Calculated properties

TiGeSi in Fdd2, (010) face, 6.4 Å film; DFT-LDA; average nearest-neighbor distance ⟨dNN⟩ 2.569 Å; extent of the slab's atomic coordinates along the surface normal 4.490 Å; minimum interatomic distance 2.535 Å
scheelite-type AgReO₄, (001) face, 5.8 Å film; GGA-PBEsol (remark: doubtful: it includes the strain energy of another functional's geometry); surface energy γ 0.31 J m⁻²
InGaAlN3 in P3m1, Ge substituting for Al, 1 in 4; WC; calculated largest energy gap near the Fermi level 0.276 eV; calculated E_gap (HOMO-LUMO) 0.000 eV
ScInO3 in R3c, (11-20) surface, 5.4 Å film; BLYP; calculated minimum direct band gap 2.051 eV
NbWSe₄ in C2/m; rev-vdW-DF2 (remark: doubtful); D(E) averaged from about 0.4 eV below to about 0.4 eV above EF 0.461 states/eV per atom
Sn₄S₇Se in R3m, point defect Sb_Sn (next to 6 S), 1 in 8; GGA-PBEsol (remark: doubtful: the moment doesn't fit the electron count, so bands are partly filled on this k-mesh); calculated E_gap (HOMO-LUMO) 0.000 eV
FeAlF5 in Immm; SevenNet-0 (machine-learned potential); volume per atom 12.3 Å^3/atom; vs expt.: volume 11.71 Å³/atom (diffraction)
NiSiAs in F-43m, point defect Sn_Si, 1 in 8; optB88-vdW; D(E) averaged from about 0.4 eV below to about 0.4 eV above EF 0.516 states/eV per atom
CuCrS2 in R3m, (11-20) surface, 5.2 Å film; DFT-LDA; highest spin moment of any atom 3.439 μB
Na₄SiGeSO₅ in Cm; PBEsol+D3(BJ) (remark: doubtful); direction-averaged hole mass mh (harmonic mean) 3.972 m_0
In₄GaSb₂As₃ in Cm; PET-OMat-S (machine-learned potential); polycrystalline shear modulus in the Voigt-Reuss-Hill approximation 23.74 GPa; Young's modulus (Voigt–Reuss–Hill average) 60.51 GPa; Γ-point frequency of the computational cell's topmost phonon branch 222.6 cm^-1; ΔE_mix vs. Imm2 In₄GaSb₅ and Imm2 In₄GaAs₅ 6.552 meV per atom; Hill-averaged Poisson ratio 0.275; empirically estimated Vickers hardness 3.584 GPa
WMoN2 in P3m1, (11-20) surface, 8.7 Å film; GGA-PBE; work function 3.99 eV
Pb₃Br₄Cl₂, two-dimensional (2D) nanosheet; GGA-PBEsol (remark: doubtful: it includes the strain energy of another functional's geometry); alloy formation energy referenced to the corresponding PbBr₂ and PbCl₂ sheets 0.724 meV per atom
Ta₂NbN₃ in P-6, point defect W_Ta (3-fold site), 1 in 12; GGA-PBEsol; D(E) averaged from about 0.4 eV below to about 0.4 eV above EF 0.159 states/eV per atom
WMoGeSi₃ in Amm2, (010) face, 6.9 Å film; GGA-PBEsol (remark: doubtful: it includes the strain energy of another functional's geometry); surface energy γ 2.33 J m⁻²
Pb₃Se₂Te in C2/m; GGA-PBE; volume per atom 31.7 Å^3/atom
Ni₂ZnGa in P4/mmm, (110) face, 10.1 Å film; GGA-PBEsol; D(E) averaged from about 0.2 eV below to about 0.2 eV above EF 0.564 states/eV per atom
WTiTe₄, two-dimensional (2D) nanosheet; r2SCAN meta-GGA; calculated energy gap 0.00 eV
h-TiAl₂, point defect Ti_Al× (site 1 of 3), 36-atom cell, Ti-rich; GGA-PBE; energy of formation -0.05 eV
fcc Sc; GGA-PBE; volume per atom 24.7 Å^3/atom; vs expt.: volume 23.41 Å³/atom (diffraction)
VSnO₄ in Cmmm, (100) face, 9.7 Å film; GGA-PBEsol; D(E) averaged from about 0.2 eV below to about 0.2 eV above EF 0.221 states/eV per atom; spin polarization around the Fermi energy 99.96 %; highest spin moment of any atom 0.816 μB
PtSiS in P2₁3, (001) face, 5.8 Å film; vdW-DF-cx; conduction band minimum below the vacuum level 4.78 eV
LaLuB₁₂ in Fm-3m; PET-OMAD-S (machine-learned potential); volume per atom 9.9 Å^3/atom
Cs₂ClBr in P4/mmm; HSE06@PBE; calculated largest energy gap near the Fermi level 5.784 eV; calculated E_gap (HOMO-LUMO) 5.784 eV